Calculated properties

TaIrO4 (P21/c) (at 10 GPa) was studied in r²SCAN (remark: doubtful), where its directional harmonic mean hole mass ⟨1/mh*⟩⁻¹ equals 1.133 m0. Within GGA-PBEsol, CuPt-ordered Ga0.5Al0.5As is found to have a directional harmonic mean hole mass ⟨1/mh*⟩⁻¹ of 0.137 m0, an isotropic shear modulus μ (Hill approximation) of 41.13 GPa, an E_Hill of 103.4 GPa, a Poisson's ratio νH in the Hill approximation of 0.257 and an empirically estimated Vickers hardness of 6.211 GPa. Within optB88-vdW, Cd1 Mg5 Te6 (No. 5) is found to have a directional harmonic mean hole mass ⟨1/mh*⟩⁻¹ of 0.526 m0. K3 Sb1 Te4 (No. 161) was studied in PW91, where its directional harmonic mean hole mass ⟨1/mh*⟩⁻¹ equals 0.932 m0. ordered GaP0.25As0.75 (No. 156) (at a pressure of 1.5 GPa) was studied in TASK, where its directional harmonic mean hole mass ⟨1/mh*⟩⁻¹ equals 0.206 m0. Al2 Nb1 O8 Ta1 (No. 30) (biaxially strained by +1.5% in the (100) plane) was studied in GGA-PBE, where its directional harmonic mean hole mass ⟨1/mh*⟩⁻¹ equals 1.458 m0. Within GGA-PBE, Ge1 Hf1 O8 Si1 Zr1 (No. 119) is found to have a directional harmonic mean hole mass ⟨1/mh*⟩⁻¹ of 2.817 m0. Within GGA-PBEsol, Cr1 F2 (No. 14) (under uniaxial strain of +1.5% in the [100] direction) (remark: doubtful) is found to have a directional harmonic mean hole mass ⟨1/mh*⟩⁻¹ of 5.563 m0. Within GGA-PBEsol, Cd2 Mg1 O6 Zn3 (No. 8) ((100) biaxial strain, ε∥ = +3.6%, ε⊥ = 0) is found to have a directional harmonic mean hole mass ⟨1/mh*⟩⁻¹ of 0.336 m0 and an average in-plane normal stress (+ tensile, − compressive) of 8.274 GPa. Within DFT-LDA, Mo1 S2 Te2 W1 (No. 8) ((100) biaxial strain, ε∥ = +1.5%, ε⊥ = 0) is found to have a directional harmonic mean hole mass ⟨1/mh*⟩⁻¹ of 1.278 m0, an E_strained − E_unstrained of 5.719 meV/atom and an average in-plane normal stress (+ tensile, − compressive) of 2.951 GPa. Al2 N3 Y1 (No. 36) (uniaxial ε_[010] = +2%, ε⊥ = 0) was studied in GGA-PBEsol, where its directional harmonic mean hole mass ⟨1/mh*⟩⁻¹ equals 1.388 m0, its E_strained − E_unstrained equals 3.817 meV/atom and its longitudinal stress in uniaxial tension (+) or compression (−) equals 5.072 GPa. Within r2SCAN+D3(BJ), B1 Ga1 P2 (No. 160) is found to have a directional harmonic mean hole mass ⟨1/mh*⟩⁻¹ of 0.261 m0. Ge1 O8 Si2 Sn1 (No. 143) ((0001) biaxial strain, ε∥ = +2.4%, ε⊥ = 0) was studied in GGA-PBE, where its directional harmonic mean hole mass ⟨1/mh*⟩⁻¹ equals 2.610 m0, its E_strained − E_unstrained equals 3.570 meV/atom and its average in-plane normal stress (+ tensile, − compressive) equals 1.538 GPa. La1 O3 Sc1 (No. 156) was studied in LAK, where its directional harmonic mean hole mass ⟨1/mh*⟩⁻¹ equals 2.086 m0. As measured, unstrained Fe1 La1 O3 (orthorhombic perovskite, Pnma) has an ordered moment of 4.6 μB (for Fe). Within GGA-PBEsol, Fe1 La1 O3 (No. 156) (at the lattice parameters of LaScO3) is found to have a directional harmonic mean hole mass ⟨1/mh*⟩⁻¹ of 1.970 m0 and a largest atomic spin magnetic moment of 3.516 μB. Within GGA-PBE, Lu1 O8 Sc1 Ta2 (No. 3) (remark: doubtful) is found to have a directional harmonic mean hole mass ⟨1/mh*⟩⁻¹ of 2.250 m0.